First-principles data

BEEF-vdW gives V2MgO4 (Cmcm) (ferromagnetic (010) planes stacked antiferromagnetically) a N(E) within ~0.4 eV of E_F of 0.609 states/eV per atom and a largest single-site spin moment (m_max) of 1.633 μB. Measurements on V2MgO4 (tetragonally distorted spinel, I-4m2) find an ordered moment of 0.47 μB (for V, neutron diffraction).